Simulation summary

According to MACE-MPA-0 (machine-learned potential), rhombohedral Ga3 Pt3 Sc1 (space group R-3) has an E<sub>form</sub> of -0.81 eV/atom. At the r2SCAN level, monoclinic Al3 Ga4 In1 P6 Sb2 (space group Pm) shows an E<sub>form</sub> of -0.45 eV/atom. At the PET-OMat-S (machine-learned potential) level, tetragonal Mn1 Nb8 (space group I4/mmm) shows an E<sub>form</sub> of 0.00 eV/atom. At the PET-OMAD-S+D3(BJ) (machine-learned potential) level, a two-dimensional crystal of monoclinic Bi2 Sb1 Sc1 Te6 (space group Pm) (1L) shows an E<sub>form</sub> of -0.30 eV/atom. According to PBEsol, trigonal Co8 Ni4 Pd1 Pt3 (space group P3m1) has an E<sub>form</sub> of 0.04 eV/atom. At the PET-OMAD-S (machine-learned potential) level, tetragonal C3 Cu2 K2 Si1 (space group I4mm) shows an E<sub>form</sub> of 0.58 eV/atom. At the MACE-MPA-0 (machine-learned potential) level, tetragonal Cu2 O4 Y1 (space group I4<sub>1</sub>/a) shows an E<sub>form</sub> of -1.81 eV/atom. According to SevenNet-l3i5 (machine-learned potential), monoclinic Ag1 Ga1 O8 Se2 (space group C2/m) has an E<sub>form</sub> of -0.78 eV/atom. According to optPBE-vdW, Pd2NiGe4 (space group R-3m) (remark: doubtful: it includes the strain energy of another functional's geometry) has an E<sub>form</sub> of -0.19 eV/atom. According to r2SCAN, MgCdHg3O5 (space group Cm) has an E<sub>form</sub> of -0.96 eV/atom. At the r2SCAN level, tetragonal Hf3 In1 Zn2 (space group P4/mmm) shows an E<sub>form</sub> of -0.21 eV/atom. According to MACE-MPA-0+D3(BJ) (machine-learned potential), Be2H3BO5 (space group P1) has an E<sub>form</sub> of -2.19 eV/atom. At the PBEsol level, orthorhombic C4 Hf5 N1 (space group Immm) shows an E<sub>form</sub> of -1.23 eV/atom. At the PBEsol level, triclinic C5 Mo1 Ta5 (space group P1) shows an E<sub>form</sub> of -0.61 eV/atom. At the optB86b-vdW level, triclinic Ag1 Cd1 Li1 S2 Se2 Si1 (space group P1) shows an E<sub>form</sub> of -0.68 eV/atom. According to rMS-RPBEl, monoclinic As4 Co4 Fe2 Mn1 Ta1 (space group Pm) (remark: doubtful: it includes the strain energy of another functional's geometry) has an E<sub>form</sub> of -0.28 eV/atom. According to PBEsol, orthorhombic Au3 Bi2 Sb1 (space group Cmcm) has an E<sub>form</sub> of -0.06 eV/atom. At the PET-OMat-S+D3(BJ) (machine-learned potential) level, monoclinic Ag2 Cu1 S1 Se3 Ta1 (space group Cm) shows an E<sub>form</sub> of -0.39 eV/atom. According to PET-OMAD-S (machine-learned potential), triclinic C6 Hf2 Nb7 (space group P1) has an E<sub>form</sub> of -0.67 eV/atom. At the HSE06 level, orthorhombic Cu2 Ge1 Se2 Te2 Zn1 (space group Fmm2) (remark: doubtful: it includes the strain energy of another functional's geometry) shows an E<sub>form</sub> of -0.37 eV/atom. At the SevenNet-0 (machine-learned potential) level, ZrMn2B2 (space group I4/mmm) shows an E<sub>form</sub> of -0.63 eV/atom. At the LDA level, tetragonal Br2 Cl4 Cs2 Ge1 (space group I4/mmm) (remark: doubtful: it includes the strain energy of another functional's geometry) shows an E<sub>form</sub> of -1.55 eV/atom. At the SCAN level, monoclinic Pb8 Sc1 Zr7 (space group Cm) (remark: doubtful: it includes the strain energy of another functional's geometry) shows an E<sub>form</sub> of -0.30 eV/atom. At the r²SCAN+rVV10+SOC level, tetragonal Hf4 Mg1 Zr5 (space group P4/mmm) (remark: doubtful: it includes the strain energy of another functional's geometry) shows an E<sub>form</sub> of 0.04 eV/atom. At the r2SCAN level, monoclinic Ge1 Si5 Ti3 (space group C2) shows an E<sub>form</sub> of -0.48 eV/atom. According to HSE06, orthorhombic Mg1 Pd2 (space group Pnma) (remark: doubtful: it includes the strain energy of another functional's geometry) has an E<sub>form</sub> of -0.75 eV/atom. According to HSE06, NaSr3Sb2H (space group Immm) (remark: doubtful: it includes the strain energy of another functional's geometry) has an E<sub>form</sub> of -0.98 eV/atom. At the PBEsol level, tetragonal Pd1 Sn4 (space group P4/nbm) shows an E<sub>form</sub> of -0.29 eV/atom. In experiments on Pd1 Sn4 (Ccce), the formation enthalpy is -135 kJ/mol. According to HSE06, monoclinic Ag2 Br4 Pb1 (space group C2/m) (remark: doubtful: it includes the strain energy of another functional's geometry) has an E<sub>form</sub> of -0.75 eV/atom. At the LDA level, KLiMgO2 (space group C2/m) (remark: doubtful: it includes the strain energy of another functional's geometry) shows an E<sub>form</sub> of -2.19 eV/atom. According to r²SCAN+D3(BJ), a two-dimensional crystal of trigonal Hf1 S1 Te1 (space group P3m1) (1L) has an E<sub>form</sub> of -1.33 eV/atom. According to r²SCAN+rVV10, monoclinic Ge3 Pb1 Se4 (space group Pm) has an E<sub>form</sub> of -0.26 eV/atom.